We ran DFT-HSE06 on Cd3Mg2SeS4 (Cm, no. 8) and found that its calculated smallest direct gap is 2.743 eV. When Cs2Ga2BrCl5 (P1) is calculated with DFT-HSE06, the calculated smallest direct gap is 4.795 eV. We ran DFT-HSE06 on MoBa3O6 (C2/m, no. 12) and found that its calculated smallest direct gap is 3.783 eV, its hole mass (harmonic mean over directions) is 1.752 m_e, its shear modulus (Hill average) is 22.29 GPa, its Young's modulus (Hill average) is 62.16 GPa, its Poisson's ratio (Hill average) is 0.394 and its longitudinal speed of sound in a polycrystal is 4.615 km/s. When Zn4SeS2Te (Cm, no. 8) is calculated with DD-RSH-CAM, the calculated smallest direct gap is 2.091 eV. When Ga2AlPSb2 (Imm2) is calculated with DD-RSH-CAM, the calculated smallest direct gap is 1.365 eV. When BiCs2OF5 (I4mm, no. 107) is calculated with evGW0@r2SCAN, the calculated smallest direct gap is 5.605 eV. We ran DFT-HSE06 on In2SnCl2Br2 (C2/m) and found that its calculated smallest direct gap is 2.310 eV. We ran mBJ on Cd3HgS2Se2 (Pmm2, no. 25) and found that its calculated smallest direct gap is 1.559 eV. When CdZn2Te3 (P3m1) (at 1.5 GPa) is calculated with GW (G0W0 from HSE06), the calculated smallest direct gap is 2.259 eV. We ran TASK on InGa2P3 (C222) and found that its calculated smallest direct gap is 2.222 eV. We ran evGW0@r2SCAN on Li4SnSiS6 (Cm) and found that its calculated smallest direct gap is 4.747 eV. We ran DFT-PBEsol on Mg2CdZnO4 (P-4m2) (+1% uniaxial strain along [001]) and found that its calculated smallest direct gap is 1.298 eV. When ZrTeS4 (P2/m, no. 10) (shear strain of +1.8% between the [100] and [010] directions) is calculated with HSE06+D3, the calculated smallest direct gap is 1.612 eV, the energy relative to the unstrained cell is 0.113 meV/atom and the shear stress is 0.089 GPa. When AgAuF6 (R-3, no. 148) is calculated with DFT-HSE06, the calculated smallest direct gap is 2.644 eV. We ran r2SCANh on SnHf2SSe5 (Cm, no. 8) (+3% strain along the [010] axis, no transverse cell relaxation) and found that its calculated smallest direct gap is 1.207 eV. When HgCaSrF6 (Imm2, no. 44) is calculated with DD-PBE0, the calculated smallest direct gap is 7.550 eV. When NbLu2LiO6 (R3, no. 146) is calculated with AM05, the calculated smallest direct gap is 3.841 eV. When KC2O2 (C2/m, no. 12) is calculated with DFT-HSE06, the calculated smallest direct gap is 4.252 eV. We ran DFT-PBEsol on Sn2CaS3 (I4/mmm, no. 139) (remark: doubtful) and found that its calculated smallest direct gap is 0.183 eV. Experiment gives unstrained ZnS (2H, P63mc) a band gap of 3.91 eV (2 K, gap at Gamma). When wurtzite ZnS (P63mc) (+0.75% uniaxial strain along [1-100]) is calculated with TASK, the calculated smallest direct gap is 3.901 eV. When HgPb2S2Se (P-3m1, no. 164) is calculated with DSH+SOC, the calculated smallest direct gap is 0.747 eV. When BiTlAg2Cl6 (R3, no. 146) ((0001)-plane biaxial strain: +2%) is calculated with DFT-r2SCAN, the calculated smallest direct gap is 3.132 eV. We ran DFT-HSE06 on GaIn3P3As (Cm, no. 8) ((001)-plane biaxial strain: +1.2%) and found that its calculated smallest direct gap is 1.022 eV, its energy relative to the unstrained cell is 2.682 meV/atom and its mean in-plane stress, positive in tension is 1.421 GPa. When SiH3Br (Cmc21) (at 3 GPa) is calculated with PBE0, the calculated smallest direct gap is 6.572 eV. When AuRb4I3 (Cmmm, no. 65) (P = 6 GPa) is calculated with DFT (LDA), the calculated smallest direct gap is 3.252 eV. When Sc2InYN4 (R3m) is calculated with r2SCAN0, the calculated smallest direct gap is 3.627 eV. When Al2Ga3P2Sb3 (R3m, no. 160) (shear strain of +6.75% between the [11-20] and [1-100] directions) is calculated with DFT-HSE06, the calculated smallest direct gap is 0.485 eV, the energy relative to the unstrained cell is 15.94 meV/atom and the shear stress is 3.029 GPa. When CaSrS2 (R-3m, no. 166) is calculated with DFT-PBEsol, the calculated smallest direct gap is 2.846 eV. In experiments on MgGeO3 (Pbca), the optical gap is 5.68 eV (polycrystal, 295 K, diffuse reflectance). We ran ωB97X on ilmenite-type MgGeO3 and found that its calculated smallest direct gap is 11.20 eV. When Mg2LaNbO6 (R3) is calculated with HISS, the calculated smallest direct gap is 6.236 eV. Experiment gives unstrained Si3N4 (γ, spinel, Fd-3m) a band gap of 5.05 eV. When cubic Si3N4 (+2.4% [001] uniaxial strain) is calculated with M06, the calculated smallest direct gap is 5.528 eV. We ran DFT-r2SCAN on LiHS (Ama2, no. 40) (keeping the LiHSe lattice) and found that its calculated smallest direct gap is 3.940 eV.